iron diboride (FeB₂) (Pnma) | HSE06 | calculated minimum vertical gap between the valence and conduction bands: 1.40 eV
defect chalcopyrite mercury thiogallate | r2SCAN | calculated minimum vertical gap between the valence and conduction bands: 2.04 eV; vs expt.: smallest direct gap 2.84 eV (thiogallate, 300 K, optical)
Na₂Sn₃O₇ (Pnma) | HSE06 | calculated minimum vertical gap between the valence and conduction bands: 3.67 eV
orthorhombic yttrium indium oxide | HSE06 | calculated minimum vertical gap between the valence and conduction bands: 4.30 eV | bandgap calculated with spin–orbit coupling (SOC): 4.30 eV | D_calc: 6.49 g/cc | energy above the convex hull of competing phases: 57 meV atom⁻¹; vs expt.: YInO3 (P63cm): band gap 3.8 eV (powder, diffuse reflectance edge)